Calculated properties

PBE predicts that ordered W0.5Mo0.5N (space group Pnnm) has a cell parameter a of 4.950 Å, a b lattice parameter of 5.749 Å, a c of 2.855 Å, a density of 12.58 g/cm3, a mean nearest-neighbour (NN) spacing of 2.183 Å and a minimum distance between any two atoms of 2.183 Å.
PET-OMAD-S (machine-learned potential) gives the ordered Mg0.25Cd0.5Zn0.25S (11-20) surface (space group P3m1) (8.0 Å thick film) a surface energy of 0.40 J/m².
r²SCAN gives C incorporated on the N sublattice (site 3 of 3) in ordered YSc0.5In1.5N3 (space group C2) (x_C = 5.56%) a total spin moment m_s of the cell of 1 μ_B and a maximum local spin moment of 0.267 μ_B.
MACE-MPA-0 (machine-learned potential) gives tetragonal Pt2Si (remark: doubtful) an atomic volume of 15.6 Å3/atom. Measurements on it find a volume of 15.49 Å³/atom (diffraction).
PBE gives the (0001) surface of ScAu3 (space group P63/mmc) (12.0 Å film) (remark: doubtful) a near-Fermi-level density of states (DOS, window half-width ≈ 0.2 eV) of 0.664 states/eV per atom.
PBE gives ordered W0.5Mo0.5Se2 (space group Pmma) a calculated VBM–CBM gap of 0.78 eV. In the lab, W0.5Mo0.5Se2 (monolayer, P63/mmc) shows an optical gap of 1.57 eV (monolayer, 300 K, photoluminescence).
PBEsol predicts that Rh3Fe3Si2Ge (space group P-6) has an atomic volume of 13.2 Å3/atom.
PBE+D3(BJ) gives a neutral Te antisite on the W site (next to 2 Mo and 6 Te) in ordered W0.5Mo0.5Se0.25Te1.75 (space group Pm) (24 atoms per supercell, pure elements as reference) a formation energy of 2.07 eV.
LDA gives the (010) surface of WMo (space group Cmmm) (8.9 Å film) a near-Fermi-level density of states (DOS, window half-width ≈ 0.2 eV) of 0.872 states/eV per atom.
PBE gives the orthorhombic PdSi (100) surface (11.1 Å thick film) (remark: doubtful: it includes the strain energy of another functional's geometry) a surface energy of 1.49 J/m².
PBEsol gives the ordered LiTa0.5Nb0.5O3 (11-20) surface (space group R-3) (7.7 Å thick film) an EA of 4.16 eV.
PBEsol gives ordered KCd0.5Zn0.5Bi (space group P-6m2) an atomic volume of 34.8 Å3/atom.
PBE gives As incorporated on the O sublattice (next to 5 Mg and 1 Zn) in ordered Mg0.8Zn0.2O (space group C2/m) (1-in-15 replacement) a calculated width of the largest electronic gap close to E_F of 1.547 eV and a calculated energy gap between occupied and unoccupied states of 0.294 eV.
PBE gives BaTa2O6 (space group Pbam) an orientationally averaged effective hole mass (harmonic average) of 1.679 m_e.
PET-OMAD-S (machine-learned potential) gives a neutral Sb vacancy in TlSbPBr (space group R3m) (28 atoms per supercell, pure elements as reference) a formation energy of 1.97 eV.
PBE+D3(BJ) predicts that the ordered Cd0.4Hg0.6Se0.2Te0.8 (100) surface (space group Imm2) (9.1 Å thick film) (remark: doubtful: it includes the strain energy of another functional's geometry) has a surface energy of 0.32 J/m².
PBEsol gives KCu3O2 (space group R-3m) an atomic volume of 16.3 Å3/atom.
PBEsol predicts that ordered HfMo0.5W0.5O5 (space group Pm) has a Hill shear modulus of 13.10 GPa, a Young's modulus E in the Hill approximation of 32.26 GPa, a Γ-point frequency of the computational cell's topmost phonon branch of 1013 1/cm, a Poisson's ratio (Hill) of 0.232, an isotropic aggregate V_P of 2.621 km/s and a transverse wave speed c_T in a polycrystalline solid of 1.549 km/s.
PBE gives a (010) slab of TiNbB2 (titanium niobium boride) (space group Amm2) (8.2 Å thick film) a surface energy of 3.51 J/m².
HSE06@PBE predicts that a neutral Te vacancy (site 1 of 4) in a sheet of MoTe4Br (36-atom cell) has an ionization potential of 5.22 eV.
PBEsol predicts that Si substituting for Sb (site 2 of 2) in PtBiSb (space group R3) (1 in 8) has a cell parameter a of 9.230 Å, a c of 11.46 Å, an average distance from the impurity site to the 4 nearest atoms of 2.537 Å and a ΔV_atom/V_atom of -1.610 %.
r2SCAN+rVV10 gives ZrTiO4 (space group Pmc21) a calculated width of the largest electronic gap close to E_F of 3.239 eV and a calculated energy gap between occupied and unoccupied states of 3.239 eV. Measurements on ZrTiO4 (alloy, Pbcn) find a band gap of 3.65 eV (diffuse reflectance at room temperature).
PBE gives a (010) slab of BaAu2PbO4 (barium gold lead oxide) (space group C2/m) (3.8 Å thick film) a surface energy of 0.29 J/m².
PBEsol predicts that cinnabar-type HgSe has an atomic volume of 25.4 Å3/atom. When HgSe (F-43m) is measured, the volume is 28.15 Å³/atom (diffraction).
PBEsol gives a (001) slab of Cr3S4 (chromium sulfide) (space group C2/m) (15.5 Å thick film) (remark: not the ground state) a near-Fermi-level density of states (DOS, window half-width ≈ 0.2 eV) of 0.517 states/eV per atom, a degree of spin polarisation around E_F of 21.64 % and a maximum local spin moment of 2.602 μ_B.
RPBE gives an isolated sheet of BC8 (middle pair) an E_vac − E_F of 5.29 eV.
SevenNet-l3i5+D3(BJ) (machine-learned potential) predicts that an isolated sheet of Re3Se4Cl (space group P-1) (2 layers thick) has an energy of cleavage of 0.43 J/m².
PET-OMat-S+D3(BJ) (machine-learned potential) predicts that Nb substituting for W (site 2 of 4) in W4Se5Te3 (space group P3m1) (1 in 12) has a substitution energy E_sub of -1.17 eV.
LDA gives VCoSi (vanadium cobalt silicide) (space group F-43m) an orientationally averaged effective hole mass (harmonic average) of 0.662 m_e.
RPBE predicts that TaSiC2 (space group P3m1) has a near-Fermi-level density of states (DOS, window half-width ≈ 0.4 eV) of 0.401 states/eV per atom.
SevenNet-l3i5 (machine-learned potential) predicts that a (010) slab of CdSb (cadmium antimonide) (space group Pbca) (8.3 Å thick film) has a surface energy of 0.28 J/m².
PW91 gives a (100) slab of In2GaP3 (indium gallium phosphide) (space group Imm2) (6.0 Å thick film) an ionization potential of 5.21 eV.